KAg2AsCl6 [R-3, no. 148] was studied in PET-MAD-S 1.6 (machine-learned potential), where its volume equals 29 Å³ per atom. Within PET-OMat-S (machine-learned potential), TiCoNi2Ge2 [P4mm] is found to have a volume of 13 Å³ per atom. Within r2SCAN meta-GGA, hcp Cu [P63/mmc] (+3% biaxial strain in the (0001) plane) is found to have a volume of 12 Å³ per atom. As measured, unstrained Cu (Fm-3m) has a volume of 11.83 Å³/atom (diffraction). strontium titanium trioxide (SrTiO3) [I4/m, no. 87] was studied in r2SCAN meta-GGA, where its volume equals 14 Å³ per atom. Experiment gives SrTiO3 (Pm-3m) a volume of 11.85 Å³/atom (diffraction). Within r2SCAN+rVV10, Cs2HfBr5I [I4mm] is found to have a volume of 36 Å³ per atom. Within PET-OMAD-S (machine-learned potential), the W-Pt-Al-Cu compound W2Pt2AlCu [P2_1/m, no. 11] (-3% (001) biaxial strain) is found to have a volume of 14 Å³ per atom. Within DFT (PBEsol), the Nb-Au-Ag compound NbAu6Ag [C2/m, no. 12] is found to have a volume of 17 Å³ per atom. ZrV3O8 (zirconium vanadium oxide) [Cm, no. 8] was studied in r2SCAN meta-GGA, where its volume equals 12 Å³ per atom. Pd5Hf [Cmmm] was studied in DFT (PBEsol), where its volume equals 15 Å³ per atom. Within r2SCAN meta-GGA, Sr3Sc2TiO9 (strontium scandium titanium oxide) [P-3m1, no. 164] is found to have a volume of 13 Å³ per atom. Within DFT (PBEsol), Li2UF8 (lithium uranium fluoride) [I4/mmm, no. 139] is found to have a volume of 12 Å³ per atom. the Rh-Cu-Al compound Rh4CuAl3 [Pmmm, no. 47] (pressure: 1.5 GPa) was studied in DFT (PBEsol), where its volume equals 13 Å³ per atom. Within DFT (PBEsol), Ca3Co2O6 (calcium cobalt oxide) [R-3c, no. 167] is found to have a volume of 11 Å³ per atom. YInCl6 [C2/c] was studied in rev-vdW-DF2, where its volume equals 28 Å³ per atom. In5GaAl2N4Sb4 [Pm] was studied in DFT (PBEsol), where its volume equals 22 Å³ per atom. Within r2SCAN meta-GGA, Nb6MoPd [Cmmm] is found to have a volume of 17 Å³ per atom. PbRhF6 (lead rhodium fluoride) [R-3, no. 148] was studied in SevenNet-l3i5 (machine-learned potential), where its volume equals 17 Å³ per atom. cubic perovskite BaRuO3 [Pm-3m] was studied in DFT (PBEsol) (remark: doubtful), where its volume equals 13 Å³ per atom. Experimentally, BaRuO3 (R-3m) has a volume of 13.78 Å³/atom (diffraction). iron tetraboride (FeB4) [Pnnm, no. 58] was studied in r2SCAN meta-GGA, where its volume equals 7 Å³ per atom. As measured, FeB4 (Pnnm) has a volume of 7.28 Å³/atom (diffraction). Within DFT (PBEsol), AgH2PO4 [Fdd2, no. 43] is found to have a volume of 10 Å³ per atom. Rb2TlBr3 (rubidium thallium bromide) [Immm, no. 71] was studied in r2SCAN meta-GGA, where its volume equals 40 Å³ per atom. Within r2SCAN+SOC, hexagonal tungsten monocarbide [P-6m2, no. 187] (+0.75% (11-20) biaxial strain) is found to have a volume of 11 Å³ per atom. In experiments on unstrained WC (P-6m2), the volume is 10.32 Å³/atom (diffraction). Within PET-OMat-S (machine-learned potential), the Sc-Ir-Zn compound Sc3Ir2Zn [P4/mmm, no. 123] is found to have a volume of 17 Å³ per atom. Co2WSi3 [P-4m2] was studied in DFT (PBEsol), where its volume equals 13 Å³ per atom.